β-N4Si3 was studied in DFT-r2SCAN, where its electron effective mass equals 0.49 electron masses. Experiment gives N4Si3 (amorphous) an electron mass of 0.5 m_e (film, approximate value). Within GW (G0W0 from PBE), ordered Ga0.5Al0.5P0.5Sb0.5 (space group R3m) is found to have a calculated band gap of 0.95 eV. Within DFT (LDA), ZrHf3Si4 (space group Pmm2) is found to have a formation energy of -0.57 eV per atom. GeHfO8Si2 (space group P3m1) was studied in DFT-PBEsol, where its volume equals 20.7 Å³ per atom. KS2Y (space group R-3m) (+1.5% uniaxial strain parallel to [1-100]) was studied in HSE06@PBE, where its calculated band gap equals 3.43 eV. As measured, KS2Y (R-3m) has an optical gap of 4.01 eV (at room temperature, from photoluminescence excitation spectra, on an Eu-doped single crystal). Within DFT-PBEsol, CHf4N3 (space group C2/m) (ordered, space group C2/m, 46% unlike pairs) is found to have a density of states within about 0.4 eV of the Fermi level of 0.248 states/eV per atom. Within SevenNet-0 (machine-learned potential), fcc Al (-3.6% (110) biaxial strain) is found to have an energy relative to the unstrained cell of 13.93 meV/atom and a mean in-plane stress, positive in tension of -3.717 GPa. Within PW91, MnNa5O4 (space group Pmn21) (treated as non-magnetic) (remark: doubtful: it includes the strain energy of another functional's geometry) is found to have an energy relative to the ferromagnetic start of 1649 meV per Mn atom.